Calculated properties

FePSe [P21/c], -1.5% uniaxial strain along [001]
functional: r2SCAN
remark: doubtful: the gap is so narrow that the bands may be inverted
electron effective mass: 1.67 m_e

ordered In<sub>0.5</sub>Al<sub>1.5</sub>S<sub>0.5</sub>Te<sub>2.5</sub> [Cm]
functional: r2SCAN
calculated band gap: 1.16 eV

Zr<sub>6</sub>GeSb [Pm-3]
functional: PBEsol
volume: 20.6 Å³/atom

Sr2CrSbO6 [C2/m], spins up-up-down
functional: HSE06
largest spin moment on one atom: 2.818 μB
energy relative to the parallel start: 0.949 meV per Cr atom
experiment: Sr2CrSbO6 (P-1): ordered moment = 2.368 μB (for Cr, 2 K, neutron powder diffraction)

LaLuAl<sub>2</sub>O<sub>6</sub> [P4/mmm], P = 6 GPa
functional: HSE06
lattice constant a: 3.688 Å
lattice constant c: 7.368 Å
density: 7.687 g/cm³
mean distance to the nearest neighbour: 1.983 Å
shortest distance from Lu to its first shell of neighbours: 2.564 Å
longest distance from Lu to its first shell of neighbours: 2.608 Å

Ag3BiTe4 [C2/m]
functional: PBEsol
formation energy: -0.06 eV/atom

TmCd3 [Pm-3m]
functional: HISS
calculated band gap: 0.00 eV

Fe2Cr3O8 [R3m]
functional: LAK
density of states within about 0.4 eV of the Fermi level: 0.380 states/eV per atom
spin polarisation near the Fermi level: 99.73 %
largest spin moment on one atom: 3.954 μB